In experiments on In0.6Al0.4P (alloy, P63mc), the band gap is 2.23 eV (nanostructure, 300 K, photoluminescence). We ran LDA on ordered In₀.₆Al₀.₄P (R3̄m) and found that its theoretical band gap is 0.00 eV. When Sn3S2Se4 (P3m1) is calculated with MACE-MPA-0+D3(BJ) (machine-learned potential), the volume is 24.6 Å³/atom. We ran evGW0@r²SCAN on C6H8N2 (P21/c) and found that its theoretical smallest direct gap is 5.985 eV. We ran r²SCAN+rVV10 on SnTaMoS₆ (Cm) and found that its mean distance from the Mo site to its 6 nearest neighbours is 2.454 Å. In experiments on BaTiO3 (P4mm), the formation enthalpy is -1660 kJ/mol (298 K, Barin's thermochemical tables). We ran vdW-DF-C09 on rhombohedral barium titanate and found that its formation energy is -3.63 eV/atom. We ran PBEsol on Sc2GeO5 (C2/c) and found that its static dielectric constant is 12.2. When SnCd₂Pb₂Se₅ (R3m) (ordered R3m structure with 25% unlike-atom pairs) is calculated with PET-OMat-S (machine-learned potential), the energy relative to the R-3m order with 0% unlike pairs is -1.358 meV/atom. When VSe (P63/mmc) (+1.2% biaxial strain in the (10-10) plane) is calculated with HSE06 (remark: not the ground state), the magnetic moment is 1.50 μB/atom. We ran mBEEF on CsPbBr3 (R-3c) and found that its formation energy is -1.54 eV/atom. When MgCuAgI4 (Aem2) is calculated with HSE06, the theoretical band gap is 3.26 eV. When SnLi₈ (I4/mmm) is calculated with PBEsol, the volume is 19.0 Å³/atom. When ZnTi₄SiC₂ (P6̄m2) is calculated with HISS, the theoretical band gap is 0.00 eV.